FeVSi2 (P21), (100) surface, 9.1 Å film by DFT-LDA (remark: doubtful) -> density of states within about 0.2 eV of the Fermi level 1.018 states/eV per atom
(11-20)-oriented rhombohedral ordered TiPtGe0.5Si0.5 surface (R3m), thickness t = 8.3 Å by HSE03 (remark: doubtful: the step to a band edge, which was taken from another method's bands, may not hold here) -> calculated band gap 0.3 eV
orthorhombic Sn4Sr (Cmcm) by DFT (PBEsol) -> lattice constant a 4.736 Å, lattice constant b 17.00 Å, lattice constant c 6.917 Å, density 6.710 g/cm³, mean distance to the nearest neighbour 3.173 Å, mean distance from Sr to its 13 nearest neighbours 3.478 Å [experimental value: a = 4.581, b = 17.315, c = 7.024 Å (orthorhombic Cmcm, 100 K, single crystal XRD, on the paper's own axes)]
(100)-oriented tetragonal PbZnCu2S4 surface (I-4), thickness t = 11.1 Å by DFT (PBE) -> work function 5.0 eV
monoclinic ordered In0.2Al0.8P0.6As0.4 (Cm) by r2SCAN meta-GGA -> calculated band gap 1.6 eV
(11-20)-oriented hexagonal AlTi2N surface (P6_3/mmc), thickness t = 5.9 Å by DFT (PBEsol) -> work function 3.4 eV
monoclinic ordered PtGe0.375Si0.625 (Pm), point defect N_i^{0}, pure-element reservoirs, 32-atom supercell by PET-OMat-S (machine-learned potential) -> formation energy 1.9 eV
tetragonal Fe2BaAs2 (I4/mmm), point defect P_As, 1/10 substitution by vdW-DF-cx -> density of states within about 0.4 eV of the Fermi level 0.781 states/eV per atom